Calculated properties

SevenNet-0 (machine-learned potential) run on CuFe (P-6m2, hexagonal) finished: elastic constant C44 = 36.68 GPa, Hill-averaged Poisson ratio = 0.340, longitudinal wave velocity of the polycrystalline aggregate = 4.753 km s⁻¹, polycrystalline shear wave velocity = 2.341 km s⁻¹, Debye characteristic temperature from elastic data = 340.5 K
r2SCAN run on Pd finished: elastic constant C44 = 64.17 GPa, Hill-averaged Poisson ratio = 0.395, longitudinal wave velocity of the polycrystalline aggregate = 4.502 km s⁻¹, polycrystalline shear wave velocity = 1.873 km s⁻¹, Debye characteristic temperature from elastic data = 256.1 K; vs expt.: C44 71.2 GPa (0 K, low-temperature limit), Poisson's ratio 0.39 (296 K, annealed), longitudinal speed of sound 4.64 km/s (cubic, 0 K), transverse speed of sound 1900 m/s (fcc), Debye temperature 274 K (fcc)